lithium magnesium fluoride (LiMgF<sub>3</sub>) (#161)
functional: r²SCAN
volume: 9.9 Å³ per atom

NaH<sub>2</sub>P<sub>3</sub>O<sub>6</sub>F<sub>6</sub> (#15)
functional: r2SCAN+rVV10
volume: 13.3 Å³ per atom

MnCrO4 (P2/c)
functional: r2SCAN+U
volume: 9.3 Å³ per atom
lab value: MnCrO4 (Cmcm): volume = 12.84 Å³/atom (298 K, diffraction)

yttrium platinum antimonide (Y<sub>4</sub>Pt<sub>3</sub>Sb<sub>4</sub>) (#215)
functional: PBE
volume: 25.3 Å³ per atom

BaSb<sub>2</sub>N<sub>4</sub> (#62)
functional: r2SCAN+rVV10
volume: 13.8 Å³ per atom

barium ruthenium antimonide (BaRu<sub>2</sub>Sb<sub>2</sub>) (#139), no spin
functional: r²SCAN
volume: 24.6 Å³ per atom

UAsS (P4/nmm)
functional: PBEsol
volume: 19.1 Å³ per atom
lab value: volume = 20.41 Å³/atom (diffraction)

strontium titanium vanadium oxide (Sr<sub>2</sub>TiVO<sub>6</sub>) (#139)
functional: r2SCAN+U
volume: 11.7 Å³ per atom

Rh-Pd-Pt-Zn compound RhPd<sub>3</sub>PtZn<sub>5</sub> (#160)
functional: r²SCAN
volume: 13.8 Å³ per atom

CoO<sub>2</sub> (cobalt(IV) oxide) (#122)
functional: r2SCAN+U
volume: 19.0 Å³ per atom
lab value: CoO2 (Cm): volume = 10.12 Å³/atom (diffraction)

radium titanium oxide (RaTiO<sub>3</sub>) (#63)
functional: r2SCANh
volume: 18.7 Å³ per atom

manganese nickel gallium hydride (MnNi<sub>2</sub>GaH) (#123)
functional: r²SCAN
volume: 10.0 Å³ per atom

potassium lithium bromide (KLi<sub>4</sub>Br<sub>5</sub>) (#82)
functional: r²SCAN
volume: 28.4 Å³ per atom

CuCoF6 (P21/c)
functional: r²SCAN
volume: 11.5 Å³ per atom

Mo<sub>7</sub>O(P<sub>2</sub>O<sub>7</sub>)<sub>6</sub> (#38)
functional: r2SCAN+U
volume: 13.8 Å³ per atom

chromium iron phosphide (CrFeP<sub>2</sub>) (#11)
functional: r²SCAN
volume: 12.3 Å³ per atom